Computed values

HSEsol gives orthorhombic BaV2O8Se in Pnma, #62 a volume of 13.8 Å³/atom. Measurements on it find a volume of 14.02 Å³/atom (296 K, diffraction).
rev-vdW-DF2 predicts that orthorhombic LaFeO3 in Pnma has a volume of 11.4 Å³/atom. Experimentally, LaFeO3 (Pnma) has a volume of 12.10 Å³/atom (50 K, diffraction).
DFT (r2SCAN) predicts that geikielite (MgTiO3) in R-3 has a volume of 10.3 Å³/atom. Experiment gives it a volume of 10.25 Å³/atom (diffraction).
PBE+D3 predicts that Ru2Si3 in Pbcn has a volume of 13.5 Å³/atom. In experiments on Ru2Si3 (Pbcn), the volume is 13.45 Å³/atom (diffraction).
HSEsol predicts that scheelite-type sodium metaperiodate in I41/a, #88 has a volume of 13.6 Å³/atom. Experiment gives NaIO4 (I41/a) a volume of 14.18 Å³/atom (diffraction).
vdW-DF2 predicts that Mo2N in I41/amd has a volume of 12.9 Å³/atom. Experiment gives Mo2N (I41/amd) a volume of 11.76 Å³/atom (diffraction).
RPBE predicts that Re2Al in I4/mmm has a volume of 14.7 Å³/atom.
DFT (PBE) gives FeLuO3 orthoferrite a volume of 11.2 Å³/atom. In the lab, it shows a volume of 10.94 Å³/atom (diffraction).
revPBE+D3 predicts that CrB-type yttrium monosilicide has a volume of 20.7 Å³/atom.
MACE-MPA-0 (a learned potential that was trained on PBE), at its own relaxed structure and not DFT's gives cerussite (lead(II) carbonate) in Pnma, #62 a volume of 14.4 Å³/atom. When PbCO3 (Pnma) is measured, the volume is 13.54 Å³/atom (diffraction).
r2SCAN0 predicts that tetragonal LaC2 in I4/mmm has a volume of 17.0 Å³/atom. In experiments on it, the volume is 16.95 Å³/atom (diffraction).
revPBE gives tetragonal potassium dioxide a volume of 19.5 Å³/atom. When it is measured, the volume is 18.16 Å³/atom (diffraction).